ordered Zr0.5Ti0.5N (R-3m, no. 166), fixed ZrMoN2 cell; r2SCAN; average DOS within approximately ±0.2 eV of the Fermi level 0.401 states/eV per atom; mean magnitude of the group velocity on the Fermi surface 6.471 10⁵ m/s
Pt2BaS3 (P4_12_12, no. 92), biaxially strained by -0.8% in the (001) plane; PBE; calculated band gap 0.96 eV
MgNiO2 (R-3m); PBE; calculated band gap 1.19 eV
ordered Ga0.5Al0.5As0.5Sb0.5 (R3m, no. 160), ε = +2% along [0001], all other strain components zero; PBEsol; lowest q = 0 optical phonon frequency ν_opt (minus sign if imaginary) 56.09 cm^-1
In4AsN3 (P-43m, no. 215), ε = +2.25% along [111], all other strain components zero; PBE; nearest-neighbor distance averaged over all atoms 2.290 angstrom; shortest N nearest-neighbour distance 2.250 angstrom; longest N–neighbour distance in the first coordination sphere 2.272 angstrom
Al2CoO4 spinel, biaxially strained by +3.6% in the (001) plane; r2SCAN; calculated band gap 2.19 eV; vs measured: Al2CoO4 (Fd-3m): band gap = 3.9 eV (powder, nanostructure, diffuse reflectance)
Ti3Nb2N5 (I4/mmm, no. 139), ε_[100] = +3%, uniaxial; r2SCAN; volume 10.2 Å³ per atom
Hf4CN2 (Cmme, no. 67), 5 GPa; PET-OMAD-S (machine-learned potential); volume 13.0 Å³ per atom
Ta2NbO6 (P-3m1, no. 164); MACE-MPA-0 (machine-learned potential) (remark: doubtful: it relaxed to a cell whose proportions differ from the given one's by over 8%; without LO-TO splitting); maximum zone-center phonon frequency (no LO-TO splitting) 507 cm^-1
CdBe3O4 (I-42m, no. 121); r2SCAN+rVV10; formation enthalpy -2.35 eV atom⁻¹
CrVSe4 (Imma); PBEsol; net magnetization 0.53 μB per atom
HfSe2 (Pa-3, no. 205); HSE06; calculated band gap 0.59 eV; vs measured: HfSe2 (P-3m1): band gap = 1.13 eV
TiSSe (P-3m1, no. 164), ε_[1-100] = +1%, uniaxial; GFN1-xTB (tight binding) (remark: doubtful: it relaxed to a cell whose proportions differ from the given one's by over 8%); volume 18.3 Å³ per atom
cubic TiBaO3; PBEsol; ν_VRH 0.234; polycrystalline longitudinal sound velocity 7.380 km s⁻¹; polycrystalline transverse sound velocity 4.350 km s⁻¹; Debye characteristic temperature from elastic data 616.8 K; vs measured: TiBaO3 (P4mm): Poisson's ratio = 0.34 (ceramic, 298 K, about 99% dense, ultrasonic), longitudinal speed of sound = 5.3 km/s (piezoelectric transducer material), transverse speed of sound = 3.03 km/s (293 K, sample density 5.5 g/cm3)
ordered CuGa0.5Al0.5O2 (P-3m1, no. 164); PBEsol; lowest q = 0 optical phonon frequency ν_opt (minus sign if imaginary) 60.94 cm^-1; average high-frequency dielectric constant 5.787
SrBaH4 (P4/mmm); MACE-MPA-0 (machine-learned potential); bulk modulus B_0 32 GPa